Simulation summary

## LuYPCl (R3m)
PBEsol results
D(E) averaged from about 0.2 eV below to about 0.2 eV above E_F: 0.375 states/eV per atom
average electron speed at the Fermi level: 5.154 10⁵ m/s

## β-tin silicon (#141), -1.2% uniaxial strain along [110]
r2SCAN results
D(E) averaged from about 0.2 eV below to about 0.2 eV above E_F: 0.330 states/eV per atom
average electron speed at the Fermi level: 13.05 10⁵ m/s
strain energy per atom: 1.724 meV per atom
uniaxial stress (tension positive): -3.219 GPa

## trigonal AlMoN2 (#164)
revPBE results
D(E) averaged from about 0.2 eV below to about 0.2 eV above E_F: 0.298 states/eV per atom
average electron speed at the Fermi level: 6.257 10⁵ m/s
G_H: 196.9 GPa
E_Hill: 477.6 GPa
C11: 539.2 GPa
C12: 123.6 GPa

## δ-tungsten mononitride (#187), +1.8% shear strain between [11-20] and [0001]
PBE results
D(E) averaged from about 0.2 eV below to about 0.2 eV above E_F: 0.517 states/eV per atom
average electron speed at the Fermi level: 6.989 10⁵ m/s
strain energy per atom: 1.040 meV per atom
shear stress component: 1.847 GPa

## NiAgIr2 (P4mm)
PBEsol results
D(E) averaged from about 0.2 eV below to about 0.2 eV above E_F: 1.029 states/eV per atom
average electron speed at the Fermi level: 3.079 10⁵ m/s

## TiWN (P4/nmm)
PBEsol results
D(E) averaged from about 0.2 eV below to about 0.2 eV above E_F: 0.802 states/eV per atom
unscreened plasma energy averaged over polarisation directions: 5.242 eV
intraband plasma energy for polarisation parallel to the basal plane: 6.202 eV
c-axis unscreened plasma energy: 2.349 eV
bulk resistivity × MFP, directional mean: 7.866 10⁻¹⁶ Ω m²
bulk resistivity × MFP, basal plane: 5.620 10⁻¹⁶ Ω m²

## Heusler LiAg2In, +2% uniaxial strain along [111], other dimensions held
WC results
D(E) averaged from about 0.2 eV below to about 0.2 eV above E_F: 0.283 states/eV per atom
average electron speed at the Fermi level: 12.20 10⁵ m/s

## hexagonal close-packed iridium
r2SCAN results
D(E) averaged from about 0.2 eV below to about 0.2 eV above E_F: 1.156 states/eV per atom

## monoclinic NiFe (#12)
PBE results
D(E) averaged from about 0.2 eV below to about 0.2 eV above E_F: 0.863 states/eV per atom
average electron speed at the Fermi level: 3.041 10⁵ m/s
DOS spin polarization near E_F: -63.12 %
highest spin moment of any atom: 2.642 μ_B
lab value: Fe0.5Ni0.5 (alloy, Fm-3m): ordered moment = 2.6 μB (for Fe, neutron diffraction and magnetometry)

## trigonal Cu2AuCl3 (#164)
PBE results
remark: doubtful
D(E) averaged from about 0.2 eV below to about 0.2 eV above E_F: 0.204 states/eV per atom

## cubic palladium monosilicide (#221)
PBE results
D(E) averaged from about 0.2 eV below to about 0.2 eV above E_F: 0.341 states/eV per atom
average electron speed at the Fermi level: 9.294 10⁵ m/s

## hcp nickel (#194)
rSCAN results
D(E) averaged from about 0.2 eV below to about 0.2 eV above E_F: 1.637 states/eV per atom
DOS spin polarization near E_F: -82.60 %
highest spin moment of any atom: 0.718 μ_B
ΔE vs. FCC: 44.60 meV per atom
lab value: Ni (Fm-3m): ordered moment = 0.6 μB (for Ni, reduced to saturation at 0 K)

## hexagonal NdIr3B2 (#191)
r2SCAN results
D(E) averaged from about 0.2 eV below to about 0.2 eV above E_F: 0.177 states/eV per atom
DOS spin polarization near E_F: 25.78 %
highest spin moment of any atom: 2.921 μ_B

## trigonal In2S2Se (#164)
LDA results
D(E) averaged from about 0.2 eV below to about 0.2 eV above E_F: 0.397 states/eV per atom

## monoclinic AgWP2Se6 (#5)
PBEsol results
D(E) averaged from about 0.2 eV below to about 0.2 eV above E_F: 0.532 states/eV per atom

## trigonal NiZnInAs (#156)
r2SCAN results
D(E) averaged from about 0.2 eV below to about 0.2 eV above E_F: 0.416 states/eV per atom
average electron speed at the Fermi level: 6.697 10⁵ m/s